Computed values

When AuCs3O (P63/mmc) is measured, the volume is 37.49 Å³/atom (diffraction). r2SCAN+rVV10 gives AuCs3O [P6_3/mmc] an atomic volume of 35.6 Å3/atom.
In experiments on ThGeO4 (I41/amd), the volume is 14.24 Å³/atom (diffraction). hybrid DFT (HSE06) gives ThGeO4 [I41/a] an atomic volume of 12.7 Å3/atom.
r2SCAN+U predicts that MoHfO4 [I4_1/amd] has an atomic volume of 10.4 Å3/atom.
DFT (r2SCAN) gives Pd2Al [Pnma] an atomic volume of 14.3 Å3/atom.
DFT (r2SCAN) gives Al3NiZr2 [R-3m] an atomic volume of 16.6 Å3/atom.
In experiments on FeGe (P213), the volume is 12.89 Å³/atom (diffraction). DFT (r2SCAN) predicts that B20 FeGe [P2_13] has an atomic volume of 13.2 Å3/atom.
DFT (r2SCAN) gives Nb4TiBa3O15 [Pc] an atomic volume of 13.9 Å3/atom.
DFT (r2SCAN) predicts that Hf3CN2 [Immm] has an atomic volume of 11.9 Å3/atom.
DFT (r2SCAN) gives Ag2InAlTe4 [I-4] an atomic volume of 32.4 Å3/atom.
hybrid DFT (HSE06) gives In2Ca3O6 [Pbam] an atomic volume of 13.3 Å3/atom.
When SbO(PO4) (C2/c) is measured, the volume is 12.35 Å³/atom (diffraction). DFT (r2SCAN) gives SbO(PO4) [P212121] an atomic volume of 13.3 Å3/atom.
DFT (PBEsol) predicts that Zr2Y2N3 [R-3m] has an atomic volume of 14.9 Å3/atom.
DFT (r2SCAN) predicts that ZrNi4In [F-43m] has an atomic volume of 13.5 Å3/atom.
DFT (r2SCAN) predicts that AlCu2 [Cmcm] has an atomic volume of 12.3 Å3/atom.
r2SCAN+rVV10 gives Hf2CN4 [P-3m1] an atomic volume of 12.2 Å3/atom.
DFT (r2SCAN) gives BiAuNa [F-43m] an atomic volume of 25.7 Å3/atom.
DFT (r2SCAN) gives Au4ThLi2 [I4/mmm] an atomic volume of 18.9 Å3/atom.
When KFe2S3 (Cmcm) is measured, the volume is 22.51 Å³/atom (diffraction). DFT (r2SCAN) gives KFe2S3 [Cmcm] an atomic volume of 23.0 Å3/atom.
r2SCAN+rVV10 predicts that ZnLa3Si2 [Cmcm] has an atomic volume of 26.2 Å3/atom.
DFT (r2SCAN) predicts that Ag2CdSiSe3S [Cm] has an atomic volume of 24.8 Å3/atom.
r2SCANh predicts that ordered Ba0.25Ca0.75TiO3 [P4/mmm] has an atomic volume of 11.7 Å3/atom.
As measured, GaF3 (R-3c) has a volume of 11.77 Å³/atom (293 K, diffraction). DFT (r2SCAN) predicts that GaF3 [R-3c] has an atomic volume of 11.5 Å3/atom.
DFT (PBEsol) gives Al4V2Sc [I4/mmm] an atomic volume of 15.7 Å3/atom.
DFT (r2SCAN) predicts that pyrochlore Ti2Dy2O7 has an atomic volume of 11.7 Å3/atom.
r2SCAN+rVV10 gives gamma-Li3PS4 an atomic volume of 19.4 Å3/atom.
r2SCAN+rVV10 predicts that ordered Mg0.125Cd0.875Te [F-43m] has an atomic volume of 34.4 Å3/atom.
DFT (r2SCAN) gives ZnPdY4 [F-43m] an atomic volume of 25.8 Å3/atom.
DFT (r2SCAN) gives Ag7Cu2 [I4/mmm] an atomic volume of 16.0 Å3/atom.
DFT (r2SCAN) gives Rh7Zr4Ge6 [Im-3m] an atomic volume of 15.9 Å3/atom.
r2SCAN+rVV10 gives Cs2PtTe2 [Immm] an atomic volume of 37.5 Å3/atom.
DFT (r2SCAN) gives Sc2C [P-3m1] an atomic volume of 18.1 Å3/atom.
r2SCAN+rVV10 gives Ga2Co5Fe [P4/mmm] an atomic volume of 11.4 Å3/atom.